Relaxed structures from a DFT study of vanadium (V, which isn't a vacancy) on C's site in C (Fd-3m)

They can include metastable forms and reference structures, such as a clean host or a free molecule. Learned potentials proposed many of the starting structures, and made any amorphous part.

A periodic cell (C127V, charge +1), relaxed in HSE06:
128
Lattice="7.1195 -7.1195 0 7.1195 0 7.1195 0 -7.1195 7.1195" pbc="T T T"
C 4.883 -3.974 1.336
C 3.118 -2.208 1.313
C 1.346 -0.431 1.312
C 6.56 -5.652 1.557
C 7.563 -8.434 2.198
C 4.002 -4.884 2.218
C 2.228 -3.098 2.203
C 5.753 -6.666 2.269
C 6.681 -7.558 3.112
C 4.878 -5.777 3.13
C 8.468 -5.772 3.112
C 3.121 -3.987 3.095
C 6.684 -3.97 3.129
C 1.339 -2.207 3.09
C 4.897 -2.211 3.094
C 3.118 -0.43 3.091
C 7.575 -10.218 3.981
C 5.795 -8.45 3.996
C 9.347 -8.439 3.981
C 4.016 -6.668 3.992
C 7.573 -6.666 3.995
C 2.243 -4.884 3.978
C 5.79 -4.884 4.002
C 4.012 -3.104 3.987
C 6.689 -9.337 4.882
C 4.909 -7.559 4.883
C 8.464 -7.554 4.88
C 3.155 -5.777 4.854
C 6.686 -5.777 4.885
C 10.246 -5.78 4.882
C 1.363 -3.976 4.858
C 4.906 -3.997 4.88
C 8.468 -4 4.883
C 3.12 -2.212 4.87
C 6.684 -2.246 4.853
C 4.883 -0.453 4.857
C 7.605 -11.975 5.739
C 2.293 -6.665 5.731
C 5.796 -10.227 5.771
C 9.362 -10.215 5.767
C 4.021 -8.451 5.771
C 11.121 -8.454 5.767
C 7.575 -8.445 5.771
C 5.797 -6.668 5.772
C 9.353 -6.667 5.771
C 4.027 -4.884 5.766
C 7.575 -4.889 5.772
C 5.79 -3.119 5.766
C 1.58 -5.659 6.543
C 6.559 -0.675 6.535
C 6.697 -11.102 6.67
C 4.909 -9.337 6.663
C 8.469 -9.332 6.659
C 3.14 -7.558 6.655
C 6.688 -7.557 6.661
C 10.24 -7.56 6.659
C 4.912 -5.777 6.66
C 8.466 -5.778 6.661
C 12.009 -5.788 6.671
C 3.155 -3.971 6.659
C 6.686 -4.002 6.66
C 10.246 -3.999 6.663
C 4.878 -2.247 6.66
C 8.468 -2.229 6.655
V 7.257 -13.479 7.241
C 9.412 -11.968 7.549
C 12.873 -8.505 7.55
C 2.224 -8.434 7.538
C 4.02 -6.665 7.548
C 7.573 -3.112 7.549
C 5.764 -11.976 7.578
C 4.006 -10.218 7.55
C 7.581 -10.219 7.555
C 11.135 -10.228 7.551
C 5.796 -8.445 7.55
C 9.354 -8.447 7.552
C 7.575 -6.667 7.55
C 11.125 -6.673 7.556
C 5.797 -4.889 7.551
C 9.352 -4.888 7.55
C 8.469 -11.108 8.442
C 6.686 -9.332 8.442
C 10.246 -9.337 8.441
C 4.907 -7.555 8.438
C 8.466 -7.557 8.44
C 12.016 -7.559 8.443
C 3.14 -5.771 8.441
C 6.688 -5.778 8.439
C 10.24 -5.776 8.443
C 4.91 -4 8.442
C 8.465 -3.997 8.438
C 6.681 -2.229 8.441
C 9.343 -13.775 9.317
C 11.141 -12.007 9.334
C 5.791 -10.214 9.337
C 9.358 -10.225 9.334
C 12.914 -10.232 9.334
C 11.132 -8.451 9.334
C 4.006 -8.439 9.322
C 7.576 -8.447 9.329
C 5.796 -6.668 9.328
C 9.354 -6.669 9.329
C 7.575 -4.888 9.328
C 7.576 -11.967 9.386
C 10.249 -11.119 10.223
C 8.467 -9.337 10.22
C 12.028 -9.34 10.223
C 6.686 -7.559 10.215
C 10.246 -7.558 10.22
C 4.909 -5.78 10.22
C 8.469 -5.776 10.215
C 6.69 -3.999 10.22
C 11.125 -13.787 11.101
C 9.358 -12.007 11.116
C 12.915 -12.008 11.11
C 7.577 -10.228 11.111
C 11.137 -10.229 11.112
C 5.791 -8.454 11.097
C 9.358 -8.45 11.108
C 7.581 -6.673 11.101
C 12.03 -11.121 12.003
C 10.249 -9.34 12.001
C 8.469 -7.558 11.991
C 6.697 -5.787 11.984
C 12.883 -13.815 12.858
C 11.134 -12.008 12.891
C 9.358 -10.233 12.89
C 7.577 -8.503 12.85

A periodic cell (C127V, net moment 1 μB), relaxed in HSE06 with forces of up to 0.44 eV/Å left:
128
Lattice="7.1195 -7.1195 0 7.1195 0 7.1195 0 -7.1195 7.1195" pbc="T T T"
C 4.868 -3.98 1.331
C 3.139 -2.244 1.329
C 6.518 -5.628 1.489
C 1.491 -0.564 1.45
C 7.581 -8.473 2.24
C 3.993 -4.891 2.226
C 2.226 -3.119 2.223
C 5.744 -6.656 2.259
C 6.677 -7.559 3.115
C 4.869 -5.786 3.137
C 8.457 -5.788 3.115
C 3.112 -4.004 3.113
C 6.678 -3.984 3.133
C 1.334 -2.239 3.126
C 4.897 -2.224 3.111
C 3.138 -0.442 3.131
C 7.567 -10.234 4.002
C 5.787 -8.453 4.002
C 9.345 -8.455 4.006
C 4.003 -6.673 4.004
C 7.565 -6.674 4.003
C 2.226 -4.894 3.999
C 5.781 -4.893 4.01
C 4.004 -3.115 4.002
C 6.677 -9.345 4.892
C 4.899 -7.564 4.891
C 8.456 -7.565 4.893
C 3.139 -5.788 4.874
C 6.677 -5.784 4.894
C 10.234 -5.785 4.892
C 1.334 -3.991 4.879
C 4.897 -4.006 4.893
C 8.456 -4.005 4.892
C 3.112 -2.226 4.891
C 6.678 -2.246 4.871
C 4.868 -0.444 4.868
C 7.581 -11.996 5.764
C 5.787 -10.235 5.784
C 9.346 -10.231 5.782
C 4.012 -8.456 5.781
C 7.564 -8.455 5.782
C 11.112 -8.458 5.779
C 2.265 -6.662 5.754
C 5.788 -6.675 5.782
C 9.342 -6.674 5.782
C 4.013 -4.893 5.781
C 7.565 -4.895 5.782
C 5.781 -3.122 5.78
C 6.519 -0.603 6.517
C 1.493 -5.665 6.553
C 6.677 -11.122 6.678
C 4.899 -9.346 6.673
C 8.456 -9.344 6.672
C 3.131 -7.567 6.671
C 6.678 -7.565 6.672
C 10.23 -7.566 6.671
C 4.902 -5.785 6.672
C 8.455 -5.785 6.672
C 12.005 -5.787 6.675
C 3.139 -3.986 6.676
C 6.677 -4.007 6.671
C 10.234 -4.004 6.672
C 4.868 -2.25 6.674
C 8.458 -2.228 6.675
C 12.863 -8.492 7.544
V 7.503 -13.792 7.56
C 5.743 -11.977 7.581
C 9.384 -11.986 7.55
C 4.003 -10.233 7.564
C 7.565 -10.233 7.563
C 11.122 -10.236 7.56
C 2.264 -8.483 7.574
C 5.788 -8.455 7.561
C 9.342 -8.455 7.563
C 4.014 -6.675 7.562
C 7.565 -6.675 7.562
C 11.116 -6.675 7.562
C 5.787 -4.895 7.563
C 9.342 -4.895 7.561
C 7.565 -3.116 7.561
C 8.458 -11.121 8.45
C 12.005 -7.563 8.45
C 6.677 -2.228 8.447
C 6.677 -9.343 8.453
C 10.235 -9.345 8.452
C 4.902 -7.565 8.452
C 8.455 -7.565 8.452
C 3.131 -5.783 8.453
C 6.678 -5.785 8.452
C 10.23 -5.784 8.453
C 4.899 -4.004 8.452
C 8.456 -4.006 8.452
C 11.131 -12.014 9.343
C 5.781 -10.227 9.344
C 9.344 -10.233 9.342
C 12.907 -10.235 9.341
C 4.013 -8.456 9.344
C 7.565 -8.455 9.342
C 11.12 -8.454 9.342
C 5.787 -6.674 9.342
C 9.342 -6.675 9.342
C 7.564 -4.895 9.342
C 9.384 -13.807 9.37
C 7.554 -11.986 9.37
C 10.238 -11.125 10.231
C 8.456 -9.345 10.232
C 12.018 -9.344 10.23
C 6.677 -7.566 10.231
C 10.234 -7.564 10.233
C 4.899 -5.785 10.233
C 8.456 -5.785 10.231
C 6.678 -4.005 10.233
C 11.122 -13.796 11.12
C 9.344 -12.015 11.122
C 12.907 -12.016 11.123
C 7.562 -10.235 11.122
C 11.126 -10.234 11.122
C 5.781 -8.457 11.115
C 9.344 -8.454 11.121
C 7.565 -6.676 11.121
C 12.017 -11.126 12.013
C 10.237 -9.344 12.013
C 8.457 -7.562 12.01
C 6.678 -5.791 12.01
C 12.863 -13.814 12.865
C 11.121 -12.015 12.902
C 9.344 -10.236 12.902
C 7.553 -8.483 12.874

A periodic cell (C127V, charge -1, net moment 2 μB), relaxed in HSE06 with forces of up to 0.12 eV/Å left:
128
Lattice="7.1195 -7.1195 0 7.1195 0 7.1195 0 -7.1195 7.1195" pbc="T T T"
C 4.872 -3.982 1.327
C 3.138 -2.247 1.328
C 6.519 -5.626 1.492
C 1.489 -0.595 1.482
C 3.998 -4.893 2.226
C 2.226 -3.12 2.226
C 7.589 -8.487 2.255
C 5.752 -6.654 2.257
C 6.68 -7.563 3.116
C 4.874 -5.791 3.136
C 8.454 -5.788 3.113
C 3.114 -4.006 3.111
C 6.68 -3.982 3.135
C 1.329 -2.246 3.135
C 4.897 -2.224 3.11
C 3.138 -0.439 3.134
C 7.569 -10.236 4.003
C 5.786 -8.453 4.003
C 9.347 -8.457 4.008
C 4.004 -6.671 4.003
C 7.565 -6.674 4.004
C 2.227 -4.892 3.996
C 5.781 -4.893 4.009
C 4.004 -3.115 4.002
C 6.677 -9.345 4.891
C 4.896 -7.564 4.892
C 8.456 -7.566 4.894
C 3.137 -5.79 4.871
C 6.675 -5.785 4.895
C 10.236 -5.785 4.892
C 1.33 -3.984 4.871
C 4.897 -4.006 4.895
C 8.456 -4.004 4.892
C 3.115 -2.224 4.894
C 6.681 -2.247 4.869
C 4.873 -0.439 4.869
C 7.589 -11.982 5.75
C 5.787 -10.233 5.784
C 9.346 -10.229 5.78
C 4.006 -8.453 5.784
C 7.564 -8.454 5.783
C 11.117 -8.457 5.78
C 2.256 -6.653 5.751
C 5.784 -6.675 5.783
C 9.343 -6.675 5.782
C 4.01 -4.893 5.78
C 7.565 -4.895 5.782
C 5.782 -3.121 5.78
C 1.489 -5.635 6.522
C 6.519 -0.604 6.513
C 6.679 -11.122 6.674
C 4.896 -9.345 6.672
C 8.456 -9.343 6.672
C 3.118 -7.563 6.674
C 6.676 -7.565 6.672
C 10.233 -7.565 6.672
C 4.897 -5.784 6.673
C 8.456 -5.785 6.672
C 12.014 -5.787 6.676
C 3.138 -3.984 6.678
C 6.676 -4.007 6.671
C 10.236 -4.005 6.673
C 4.873 -2.248 6.678
C 8.454 -2.227 6.675
C 9.375 -11.984 7.54
C 12.871 -8.488 7.541
V 7.54 -13.794 7.562
C 5.753 -11.981 7.583
C 4.004 -10.234 7.566
C 7.564 -10.233 7.563
C 11.123 -10.235 7.558
C 2.256 -8.485 7.584
C 5.785 -8.454 7.561
C 9.344 -8.454 7.563
C 4.005 -6.676 7.562
C 7.564 -6.675 7.562
C 11.123 -6.676 7.562
C 5.785 -4.895 7.563
C 9.343 -4.895 7.562
C 7.564 -3.116 7.562
C 8.454 -11.123 8.449
C 12.014 -7.562 8.45
C 3.119 -5.786 8.45
C 6.675 -9.342 8.453
C 10.236 -9.345 8.452
C 4.898 -7.565 8.453
C 8.456 -7.564 8.452
C 6.676 -5.785 8.452
C 10.234 -5.784 8.452
C 4.895 -4.005 8.452
C 8.456 -4.007 8.452
C 6.679 -2.228 8.45
C 11.125 -12.016 9.341
C 5.781 -10.228 9.344
C 9.342 -10.233 9.341
C 12.905 -10.236 9.339
C 4.01 -8.457 9.344
C 7.565 -8.454 9.341
C 11.123 -8.453 9.34
C 5.785 -6.674 9.342
C 9.344 -6.675 9.341
C 7.564 -4.895 9.342
C 9.377 -13.817 9.372
C 7.546 -11.983 9.373
C 10.234 -11.125 10.231
C 8.456 -9.345 10.233
C 12.017 -9.343 10.23
C 6.676 -7.566 10.23
C 10.236 -7.564 10.232
C 4.896 -5.785 10.232
C 8.457 -5.785 10.23
C 6.676 -4.005 10.232
C 11.123 -13.798 11.122
C 9.342 -12.017 11.122
C 12.906 -12.016 11.121
C 7.56 -10.235 11.122
C 11.124 -10.234 11.122
C 5.781 -8.457 11.115
C 9.343 -8.453 11.121
C 7.564 -6.675 11.12
C 12.017 -11.126 12.013
C 10.235 -9.344 12.013
C 8.454 -7.562 12.01
C 6.679 -5.787 12.009
C 12.871 -13.815 12.869
C 11.123 -12.016 12.904
C 9.343 -10.235 12.904
C 7.546 -8.486 12.871

A periodic cell (C127V, charge -3), relaxed in HSE06:
128
Lattice="7.1195 -7.1195 0 7.1195 0 7.1195 0 -7.1195 7.1195" pbc="T T T"
C 4.873 -3.98 1.328
C 3.134 -2.242 1.325
C 6.529 -5.649 1.475
C 1.487 -0.599 1.501
C 3.997 -4.889 2.229
C 2.223 -3.116 2.229
C 7.583 -8.482 2.261
C 5.75 -6.649 2.253
C 6.676 -7.556 3.114
C 4.872 -5.791 3.14
C 8.448 -5.785 3.116
C 3.112 -4.003 3.114
C 6.685 -3.981 3.138
C 1.321 -2.243 3.139
C 4.895 -2.22 3.115
C 3.135 -0.429 3.14
C 7.566 -10.23 4.007
C 9.342 -8.452 4.013
C 5.779 -8.449 4.008
C 4 -6.665 4.006
C 7.559 -6.671 4.002
C 2.223 -4.889 4.001
C 5.779 -4.89 4.011
C 4.002 -3.111 4.007
C 6.669 -9.341 4.898
C 4.89 -7.562 4.897
C 8.451 -7.56 4.897
C 3.136 -5.793 4.874
C 6.672 -5.781 4.896
C 10.232 -5.779 4.897
C 1.321 -3.98 4.875
C 4.896 -4.003 4.898
C 8.452 -3.999 4.896
C 3.111 -2.219 4.899
C 6.685 -2.242 4.877
C 4.872 -0.432 4.874
C 7.583 -11.979 5.753
C 5.78 -10.232 5.791
C 9.341 -10.226 5.785
C 7.559 -8.451 5.787
C 11.116 -8.453 5.784
C 3.997 -8.449 5.789
C 5.779 -6.67 5.788
C 9.34 -6.671 5.787
C 2.248 -6.648 5.752
C 4.005 -4.889 5.785
C 7.559 -4.89 5.787
C 5.779 -3.115 5.785
C 1.487 -5.623 6.513
C 6.529 -0.573 6.539
C 6.678 -11.127 6.682
C 4.889 -9.341 6.675
C 8.451 -9.343 6.677
C 3.106 -7.554 6.682
C 6.67 -7.562 6.676
C 10.233 -7.561 6.677
C 4.889 -5.781 6.677
C 8.452 -5.78 6.676
C 12.014 -5.786 6.681
C 3.134 -3.98 6.688
C 6.672 -3.999 6.677
C 10.231 -4 6.676
C 4.873 -2.242 6.686
C 8.446 -2.217 6.681
C 9.364 -11.982 7.544
C 12.873 -8.472 7.545
V 7.6 -13.79 7.567
C 5.753 -11.989 7.588
C 4 -10.232 7.573
C 7.559 -10.237 7.567
C 11.12 -10.23 7.56
C 2.245 -8.479 7.59
C 5.779 -8.451 7.567
C 9.34 -8.452 7.567
C 3.992 -6.671 7.567
C 7.559 -6.671 7.567
C 11.124 -6.671 7.567
C 5.778 -4.89 7.566
C 9.339 -4.89 7.567
C 7.559 -3.105 7.566
C 8.447 -11.125 8.453
C 6.672 -9.343 8.456
C 10.232 -9.343 8.457
C 4.889 -7.561 8.457
C 8.451 -7.562 8.457
C 12.014 -7.556 8.453
C 3.105 -5.787 8.452
C 6.67 -5.78 8.457
C 10.233 -5.782 8.456
C 4.889 -4 8.458
C 8.451 -3.999 8.456
C 6.678 -2.215 8.452
C 11.117 -12.012 9.344
C 5.779 -10.227 9.348
C 9.334 -10.232 9.344
C 12.9 -10.23 9.343
C 4.005 -8.452 9.349
C 7.559 -8.451 9.347
C 11.118 -8.448 9.343
C 5.779 -6.671 9.346
C 9.339 -6.671 9.346
C 7.559 -4.891 9.346
C 9.368 -13.813 9.381
C 7.538 -11.987 9.372
C 10.228 -11.123 10.235
C 8.453 -9.343 10.238
C 12.011 -9.339 10.235
C 6.672 -7.561 10.237
C 10.231 -7.562 10.237
C 4.89 -5.779 10.237
C 8.451 -5.781 10.237
C 6.67 -4 10.236
C 11.12 -13.797 11.128
C 9.335 -12.012 11.126
C 12.899 -12.013 11.126
C 7.556 -10.23 11.126
C 11.117 -10.23 11.126
C 5.779 -8.453 11.122
C 9.335 -8.449 11.127
C 7.559 -6.671 11.131
C 12.011 -11.122 12.017
C 10.228 -9.339 12.018
C 8.448 -7.557 12.017
C 6.676 -5.786 12.019
C 12.87 -13.811 12.88
C 11.118 -12.013 12.91
C 9.334 -10.229 12.909
C 7.538 -8.475 12.88

A periodic cell (C127V, charge -2, net moment 1 μB), relaxed in HSE06:
128
Lattice="7.1195 -7.1195 0 7.1195 0 7.1195 0 -7.1195 7.1195" pbc="T T T"
C 4.871 -3.976 1.327
C 3.137 -2.245 1.325
C 6.522 -5.628 1.482
C 1.489 -0.595 1.488
C 7.588 -8.488 2.25
C 5.754 -6.655 2.244
C 3.998 -4.892 2.224
C 2.227 -3.122 2.225
C 6.681 -7.56 3.106
C 4.876 -5.795 3.129
C 8.452 -5.789 3.109
C 3.114 -4.007 3.111
C 6.685 -3.981 3.131
C 1.328 -2.247 3.132
C 4.899 -2.222 3.112
C 3.139 -0.436 3.133
C 7.569 -10.234 4.002
C 5.786 -8.452 4
C 9.345 -8.456 4.007
C 4.005 -6.67 4
C 7.564 -6.675 3.997
C 2.226 -4.893 3.998
C 5.783 -4.893 4.005
C 4.005 -3.115 4.003
C 6.675 -9.344 4.891
C 4.897 -7.565 4.891
C 8.456 -7.564 4.892
C 3.14 -5.794 4.872
C 6.677 -5.785 4.891
C 10.236 -5.784 4.893
C 1.327 -3.983 4.872
C 4.899 -4.008 4.893
C 8.456 -4.005 4.891
C 3.114 -2.223 4.893
C 6.685 -2.249 4.874
C 4.876 -0.435 4.875
C 7.588 -11.981 5.755
C 5.785 -10.232 5.785
C 9.346 -10.228 5.78
C 4.005 -8.452 5.784
C 7.564 -8.453 5.782
C 11.117 -8.458 5.781
C 2.254 -6.652 5.755
C 5.785 -6.675 5.781
C 9.343 -6.675 5.783
C 4.011 -4.894 5.779
C 7.564 -4.896 5.782
C 5.781 -3.123 5.78
C 1.49 -5.635 6.517
C 6.522 -0.602 6.523
C 6.678 -11.12 6.676
C 4.895 -9.343 6.672
C 8.455 -9.343 6.672
C 3.118 -7.562 6.675
C 6.676 -7.564 6.671
C 10.235 -7.564 6.672
C 4.897 -5.786 6.671
C 8.456 -5.785 6.671
C 12.014 -5.787 6.678
C 3.137 -3.985 6.679
C 6.676 -4.007 6.672
C 10.235 -4.003 6.673
C 4.871 -2.254 6.678
C 8.454 -2.228 6.676
C 9.375 -11.982 7.54
C 12.868 -8.492 7.539
V 7.56 -13.794 7.562
C 5.748 -11.977 7.586
C 4.002 -10.232 7.568
C 7.564 -10.233 7.563
C 11.121 -10.238 7.556
C 2.256 -8.487 7.585
C 5.784 -8.453 7.562
C 9.343 -8.455 7.562
C 4.004 -6.675 7.562
C 7.564 -6.675 7.562
C 11.124 -6.675 7.562
C 5.784 -4.896 7.562
C 9.343 -4.895 7.562
C 7.564 -3.117 7.562
C 8.454 -11.121 8.449
C 12.013 -7.563 8.447
C 3.118 -5.788 8.449
C 6.678 -2.23 8.448
C 6.676 -9.343 8.453
C 10.236 -9.346 8.451
C 4.897 -7.564 8.453
C 8.456 -7.565 8.453
C 6.676 -5.785 8.453
C 10.235 -5.785 8.452
C 4.895 -4.006 8.453
C 8.455 -4.006 8.453
C 11.124 -12.017 9.34
C 5.782 -10.226 9.344
C 9.341 -10.235 9.339
C 12.905 -10.237 9.339
C 4.011 -8.455 9.345
C 7.564 -8.453 9.343
C 11.123 -8.453 9.338
C 5.785 -6.675 9.343
C 9.343 -6.675 9.342
C 7.564 -4.896 9.342
C 9.373 -13.817 9.369
C 7.545 -11.984 9.366
C 10.234 -11.126 10.23
C 8.456 -9.345 10.233
C 12.016 -9.344 10.23
C 6.676 -7.564 10.234
C 10.236 -7.565 10.231
C 4.896 -5.784 10.234
C 8.456 -5.786 10.233
C 6.675 -4.006 10.233
C 11.124 -13.799 11.125
C 9.341 -12.015 11.122
C 12.905 -12.017 11.124
C 7.561 -10.234 11.122
C 11.123 -10.235 11.122
C 5.783 -8.456 11.119
C 9.341 -8.454 11.122
C 7.564 -6.675 11.128
C 12.016 -11.125 12.014
C 10.234 -9.343 12.014
C 8.453 -7.561 12.016
C 6.682 -5.789 12.018
C 12.874 -13.814 12.88
C 11.123 -12.016 12.906
C 9.341 -10.234 12.905
C 7.545 -8.485 12.877

A periodic cell (C127V, charge +1), relaxed in DD-RSH-CAM:
128
Lattice="7.1195 -7.1195 0 7.1195 0 7.1195 0 -7.1195 7.1195" pbc="T T T"
C 4.883 -3.974 1.336
C 3.118 -2.208 1.313
C 1.346 -0.43 1.312
C 6.562 -5.654 1.555
C 7.563 -8.434 2.198
C 4.002 -4.884 2.217
C 2.228 -3.098 2.203
C 5.753 -6.666 2.269
C 6.681 -7.558 3.112
C 4.878 -5.778 3.13
C 8.468 -5.772 3.112
C 3.121 -3.987 3.095
C 6.684 -3.97 3.129
C 1.339 -2.207 3.09
C 4.897 -2.211 3.094
C 3.118 -0.43 3.091
C 7.575 -10.218 3.981
C 5.795 -8.45 3.996
C 9.347 -8.439 3.981
C 4.015 -6.668 3.992
C 7.573 -6.666 3.995
C 2.243 -4.884 3.978
C 5.79 -4.884 4.002
C 4.012 -3.104 3.987
C 6.689 -9.337 4.882
C 4.909 -7.559 4.883
C 8.465 -7.554 4.88
C 3.155 -5.777 4.854
C 6.686 -5.777 4.885
C 10.246 -5.78 4.882
C 1.363 -3.976 4.858
C 4.906 -3.997 4.88
C 8.468 -4 4.883
C 3.121 -2.212 4.87
C 6.684 -2.246 4.853
C 4.883 -0.453 4.857
C 7.605 -11.975 5.739
C 2.293 -6.665 5.731
C 5.795 -10.227 5.771
C 9.362 -10.215 5.767
C 4.02 -8.45 5.771
C 11.121 -8.454 5.767
C 7.575 -8.445 5.771
C 5.797 -6.668 5.772
C 9.353 -6.667 5.771
C 4.027 -4.884 5.766
C 7.575 -4.889 5.772
C 5.79 -3.119 5.767
C 1.578 -5.661 6.545
C 6.562 -0.673 6.537
C 6.697 -11.101 6.669
C 4.909 -9.337 6.662
C 8.469 -9.332 6.659
C 3.14 -7.558 6.655
C 6.688 -7.557 6.661
C 10.24 -7.56 6.659
C 4.912 -5.777 6.66
C 8.466 -5.778 6.661
C 12.009 -5.788 6.67
C 3.155 -3.971 6.659
C 6.686 -4.002 6.66
C 10.246 -3.999 6.663
C 4.878 -2.247 6.66
C 8.468 -2.229 6.655
V 7.258 -13.481 7.243
C 9.412 -11.968 7.548
C 12.873 -8.505 7.55
C 2.223 -8.434 7.538
C 4.02 -6.665 7.549
C 7.573 -3.112 7.549
C 5.764 -11.976 7.578
C 4.006 -10.218 7.55
C 7.581 -10.219 7.555
C 11.135 -10.228 7.551
C 5.796 -8.445 7.55
C 9.354 -8.447 7.552
C 7.575 -6.668 7.55
C 11.125 -6.673 7.556
C 5.797 -4.889 7.551
C 9.352 -4.888 7.55
C 8.469 -11.108 8.441
C 6.686 -9.332 8.442
C 10.246 -9.337 8.441
C 4.907 -7.555 8.438
C 8.466 -7.557 8.44
C 12.016 -7.559 8.442
C 3.14 -5.771 8.441
C 6.688 -5.778 8.439
C 10.24 -5.776 8.443
C 4.91 -4 8.442
C 8.465 -3.997 8.438
C 6.681 -2.229 8.441
C 9.343 -13.775 9.317
C 11.141 -12.007 9.334
C 5.791 -10.214 9.337
C 9.358 -10.225 9.334
C 12.914 -10.232 9.333
C 11.131 -8.451 9.334
C 4.006 -8.439 9.322
C 7.576 -8.447 9.329
C 5.796 -6.668 9.328
C 9.354 -6.669 9.329
C 7.575 -4.888 9.328
C 7.576 -11.967 9.386
C 10.249 -11.119 10.223
C 8.467 -9.337 10.22
C 12.028 -9.34 10.223
C 6.686 -7.559 10.215
C 10.246 -7.558 10.22
C 4.909 -5.78 10.22
C 8.469 -5.776 10.215
C 6.69 -3.999 10.22
C 11.125 -13.787 11.101
C 9.358 -12.007 11.115
C 12.915 -12.007 11.109
C 7.576 -10.228 11.111
C 11.136 -10.229 11.112
C 5.791 -8.453 11.097
C 9.358 -8.45 11.108
C 7.581 -6.672 11.101
C 12.03 -11.121 12.003
C 10.249 -9.34 12.001
C 8.469 -7.558 11.991
C 6.697 -5.786 11.984
C 12.883 -13.814 12.858
C 11.134 -12.007 12.891
C 9.358 -10.232 12.89
C 7.577 -8.503 12.851

A periodic cell (C127V, net moment 1 μB), relaxed in DD-RSH-CAM:
128
Lattice="7.1195 -7.1195 0 7.1195 0 7.1195 0 -7.1195 7.1195" pbc="T T T"
C 4.869 -3.981 1.33
C 3.138 -2.243 1.329
C 6.516 -5.625 1.491
C 1.494 -0.567 1.452
C 7.579 -8.473 2.24
C 3.993 -4.891 2.226
C 2.226 -3.119 2.223
C 5.744 -6.657 2.259
C 6.677 -7.559 3.117
C 4.87 -5.787 3.136
C 8.457 -5.788 3.117
C 3.112 -4.005 3.113
C 6.678 -3.984 3.133
C 1.333 -2.238 3.125
C 4.897 -2.224 3.112
C 3.138 -0.441 3.13
C 7.567 -10.235 4.002
C 5.786 -8.454 4.002
C 9.345 -8.455 4.005
C 4.003 -6.672 4.004
C 7.565 -6.673 4.005
C 2.226 -4.894 3.999
C 5.781 -4.893 4.009
C 4.003 -3.115 4.002
C 6.678 -9.344 4.892
C 4.9 -7.564 4.891
C 8.456 -7.565 4.893
C 3.138 -5.789 4.874
C 6.677 -5.784 4.894
C 10.234 -5.786 4.892
C 1.333 -3.992 4.879
C 4.897 -4.006 4.893
C 8.456 -4.005 4.893
C 3.112 -2.226 4.892
C 6.678 -2.246 4.872
C 4.87 -0.443 4.869
C 7.58 -11.996 5.764
C 5.786 -10.234 5.783
C 9.346 -10.231 5.782
C 4.012 -8.456 5.781
C 7.565 -8.454 5.783
C 11.112 -8.458 5.779
C 2.265 -6.663 5.754
C 5.788 -6.675 5.782
C 9.341 -6.674 5.782
C 4.013 -4.893 5.781
C 7.565 -4.896 5.783
C 5.781 -3.123 5.78
C 6.516 -0.606 6.514
C 1.496 -5.662 6.552
C 6.677 -11.119 6.678
C 4.9 -9.345 6.673
C 8.456 -9.343 6.672
C 3.133 -7.566 6.671
C 6.678 -7.565 6.672
C 10.23 -7.566 6.671
C 4.903 -5.784 6.672
C 8.455 -5.785 6.672
C 12.002 -5.787 6.674
C 3.139 -3.986 6.676
C 6.677 -4.007 6.671
C 10.234 -4.005 6.673
C 4.869 -2.249 6.675
C 8.458 -2.23 6.675
C 12.862 -8.492 7.545
V 7.505 -13.793 7.561
C 5.743 -11.977 7.58
C 9.385 -11.985 7.551
C 4.003 -10.233 7.565
C 7.565 -10.232 7.564
C 11.122 -10.236 7.56
C 2.265 -8.484 7.573
C 5.788 -8.454 7.562
C 9.341 -8.454 7.562
C 4.015 -6.675 7.562
C 7.564 -6.675 7.562
C 11.114 -6.675 7.562
C 5.788 -4.895 7.562
C 9.341 -4.895 7.562
C 7.565 -3.118 7.561
C 8.458 -11.119 8.449
C 6.677 -2.23 8.446
C 6.677 -9.343 8.453
C 10.234 -9.345 8.451
C 4.902 -7.565 8.453
C 8.455 -7.565 8.452
C 12.002 -7.563 8.45
C 3.133 -5.783 8.454
C 6.678 -5.785 8.452
C 10.23 -5.784 8.453
C 4.9 -4.004 8.452
C 8.456 -4.006 8.453
C 11.132 -12.013 9.343
C 5.781 -10.227 9.344
C 9.344 -10.233 9.342
C 12.906 -10.235 9.342
C 4.013 -8.456 9.344
C 7.565 -8.454 9.342
C 11.12 -8.455 9.343
C 5.788 -6.675 9.342
C 9.341 -6.675 9.342
C 7.565 -4.895 9.342
C 9.384 -13.806 9.37
C 7.555 -11.985 9.371
C 10.237 -11.125 10.232
C 8.456 -9.344 10.232
C 12.017 -9.344 10.231
C 6.676 -7.566 10.23
C 10.234 -7.564 10.233
C 4.9 -5.786 10.233
C 8.456 -5.785 10.231
C 6.678 -4.005 10.232
C 11.122 -13.797 11.12
C 9.344 -12.014 11.123
C 12.906 -12.015 11.122
C 7.562 -10.235 11.122
C 11.125 -10.235 11.122
C 5.781 -8.457 11.115
C 9.344 -8.455 11.121
C 7.565 -6.676 11.12
C 12.017 -11.126 12.013
C 10.238 -9.344 12.012
C 8.457 -7.562 12.008
C 6.677 -5.791 12.008
C 12.863 -13.812 12.866
C 11.12 -12.014 12.901
C 9.344 -10.236 12.901
C 7.555 -8.484 12.873
